Computed values

| compound | symmetry | system | functional | calculated Eg [eV] | experimental value |
|---|---|---|---|---|---|
| Tl2SrO2 | R-3m, #166 | - | HSEsol | 2.32 | - |
| W2TiCN2 | P3m1, #156 | - | HSE06 hybrid DFT | 0.00 | - |
| AcNaSeTe | R3m, #160 | - | HSE03 | 2.48 | - |
| Na2KPO3S | Cm, #8 | biaxial ε∥ = -1%, (001) plane | DFT-LDA | 3.81 | - |
| WGe2 | I4/mmm | +2% biaxial strain in the (001) plane | WC+SOC | 0.00 | - |
| scandium oxysulfide | P-3m1, #164 | under uniaxial strain of -1.5% in the [0001] direction | N12 | 2.08 | - |
| KSbS2 | C2/c, #15 | under uniaxial strain of +1.5% in the [010] direction | r2SCAN meta-GGA | 1.83 | unstrained KSbS2 (C2/c): band gap = 1.67 eV (polycrystal, 300 K, database entry flagged as not calculated) |
| ZnZr3 | Pm-3n, #223 | - | r2SCAN-L | 0.00 | - |
| ScLiSTe | P3m1, #156 | - | HISS | 2.15 | - |
| Ti3S2Se3Te | P3m1, #156 | applied [11-20]–[1-100] shear of +3.6% | r2SCAN+rVV10 | 0.00 | - |
| strontium carbide | C2/m, #12 | - | DFT-LDA | 2.14 | - |
| CaSrBa2S4 | Cmmm, #65 | - | HSE06 hybrid DFT | 3.22 | - |
| ZnLaCaSbO6 | Cm, #8 | - | HISS+SOC | 5.57 | - |
| ScHfSnN | P-6m2 | - | r2SCAN meta-GGA | 0.00 | - |
| TlLiS | P3m1, #156 | - | DFT-LDA | 1.26 | - |
| PtNbSi2 | P4/nmm, #129 | - | r2SCAN meta-GGA | 0.00 | - |
| Hf2TiSe4S2 | P-1 | - | HSE03 | 0.75 | - |
| InCu4Ca | F-43m, #216 | +1.5% axial strain along [001] at fixed cross-section | DFT (PBEsol) | 0.00 | - |
| Cd4HgS2Te3 | R3m, #160 | - | HSE06 hybrid DFT | 0.46 | - |
| HfZnNiAl | P63mc | - | HSE12s | 0.00 | - |
| magnesium orthosilicate | Cmc21, #36 | biaxial ε∥ = +2.4%, (001) plane | r2SCAN+D3(BJ) | 5.28 | unstrained Mg2SiO4 (Pnma): optical gap = 8.4 eV (optical absorption and reflectivity) |
| SnCd3 | Pm-3m, #221 | - | HISS | 0.00 | - |
| In2Al3P4Sb | Cm | - | GW (G0W0@HSE06) | 2.00 | - |
| In2B3N5 | I-4m2, #119 | at 2 gigapascals | HSE06 hybrid DFT | 1.80 | - |